DFT results

We ran mBJ on Cs2Te3 [Cmc21] and found that its directionally averaged hole effective mass (harmonic mean) is 1.646 m_e.
We ran mBEEF on Re2SSeTe2 [P-1] and found that its directionally averaged hole effective mass (harmonic mean) is 0.619 m_e.
When a lead dopant on an aluminum site (PbAl) in AlFeMnTi [F-43m] (site fraction 1/8) is calculated with r2SCAN (remark: doubtful), the cell parameter a is 6.090 Å, the mean distance between the dopant and its 8 nearest neighbours is 2.734 Å and the lattice volume change on a per-atom basis is 2.711 %.
We ran PBEsol+SOC on PuOBr [P4/nmm] and found that its magnetic moment is 1.6 μB per atom.
When the (111) surface of Rh3Sn [Pm-3m] (9.0 Å film) is calculated with WC, the DOS within ~0.2 eV of EF is 1.131 states/eV per atom.
We ran r2SCAN on Zn5Pd6Fe(100) [C2/m] (film thickness 13.0 Å) and found that its workfunction is 4.7 eV.
We ran TPSS on an indium dopant on an aluminum site (InAl) in AlZn2AgTe4 [I-42m] (site fraction 1/4) and found that its calculated widest DOS gap near the Fermi level EF is 1.158 eV and its calculated energy gap between occupied and unoccupied states is 1.158 eV.
When neutral palladium on the nickel site (PdNi) in Ni2Pd9Te [P4/mmm] (simulation box of 24 atoms) is calculated with PBEsol+DMFT, the largest long-lived d-shell local moment in the paramagnetic state is 0.857 μB and the largest instantaneous d-shell magnetic moment is 1.052 μB.
We ran r²SCAN+D3(BJ) on Hf2Zr2S6TeSe [Cm] and found that its ρ is 5.385 g/cm^3, its mean nearest-neighbor separation is 2.576 Å, its cell parameter a is 25.29 Å, its length of lattice vector b is 3.693 Å, its c lattice constant is 6.402 Å and its lattice parameter β (conventional cell) is 104.6 degrees.
We ran r²SCAN+D3(BJ) on a 2D sheet of MoSSe [Pmmn] (4-layer) and found that its calculated electronic band gap is 1.0 eV. Experiment gives MoSSe (P3m1) an optical gap of 1.78 eV (film, 1 layer, 0 K, photoluminescence of the neutral exciton).
When Sn2PbTe3(100) [Immm] (film thickness 4.5 Å) is calculated with r2SCAN, the VBM depth below vacuum is 4.6 eV.
We ran r²SCAN+SOC on an arsenic dopant on a phosphorus site (AsP) in ScBa2P2 [C2/c] (site fraction 1/12) and found that its DOS within ~0.4 eV of EF is 0.597 states/eV per atom.